compound	symmetry	system	experimental value	functional	volume [Å^3/atom]
Ga4In2PSb5	P3m1	-	-	PBEsol	29.1
Y2ZrRh3	P-3m1	-	-	r2SCAN	19.2
Ba3Mn2O8 (barium manganese oxide)	R-3m	-	volume 15.53 Å³/atom (295 K, diffraction)	PET-OMat-S (machine-learned potential)	16.3
CdSe	Fm-3m	at 0.5 GPa	CdSe (P63mc) at ambient pressure: volume 28.05 Å³/atom (diffraction)	PBEsol	22.2
Hf2TiSe6 (hafnium titanium selenide)	P-3m1	-	-	vdW-DF-cx	23.2
Ga	R-3m	-	Ga (Cmcm): volume 18.63 Å³/atom (220 K, diffraction)	r2SCAN+SOC	21.7
CdHg5Se3Te3	P3m1	-	-	r2SCAN	32.5
SeSn3Te2	C2/m	-	-	PBEsol	29.4
Zn3Al2S5Se	R3	-0.5% biaxial strain in the (0001) plane	-	r2SCAN	21.1
B2CO	I-42d	at 5 GPa	-	LDA	6.1
InAl2P2Sb	P3m1	-	-	LDA	24.1
Sr2Se3 (strontium selenide)	I41md	at 1 GPa	-	r2SCAN	27.7
MoAs2 (molybdenum arsenide)	C2/m	started as C2	MoAs2 (C2): volume 16.77 Å³/atom (diffraction)	PBEsol	16.6
NaMgSb (sodium magnesium antimonide)	P4/nmm	-	volume 27.57 Å³/atom (diffraction)	HSE06	27.3
Mn-Al compound MnAl	Pm-3m	-1% biaxial strain in the (111) plane	-	LDA	11.8
AlAsIn2P2	P-3m1	-	-	r2SCAN	19.9